DFT results

We ran rev-vdW-DF2 on In2SbF (space group P-6m2, hexagonal) (1 GPa) and found that its volume is 24 Å³/atom.

We ran PET-OMAD-S (machine-learned potential) on BaSrSi4 (space group I-4m2) (-0.75% biaxial strain in the (001) plane) and found that its volume is 23 Å³/atom.

When YSc2In2N5 (space group R3m, rhombohedral) is calculated with DFT (LDA), the volume is 12 Å³/atom.

When IrAu3N (space group Pm-3m) is calculated with SevenNet-0 (machine-learned potential), the volume is 16 Å³/atom.

In the lab, BaSnO3 (Pm-3m) shows a volume of 13.87 Å³/atom (diffraction). When cubic BaSnO3 (space group Pm-3m) is calculated with DFT-PBE, the volume is 15 Å³/atom.

We ran DFT-PBE on Ti3C2 (space group R3m, rhombohedral) ((0001)-plane biaxial strain: +2%) and found that its volume is 13 Å³/atom.

We ran vdW-DF on CdSnSSe (space group Amm2) (at 6 GPa) and found that its volume is 24 Å³/atom.

When CoZr3Ni2Si3 (space group P3m1) (-2% biaxial strain in the (0001) plane) is calculated with PET-MAD-S 1.6 (machine-learned potential), the volume is 16 Å³/atom.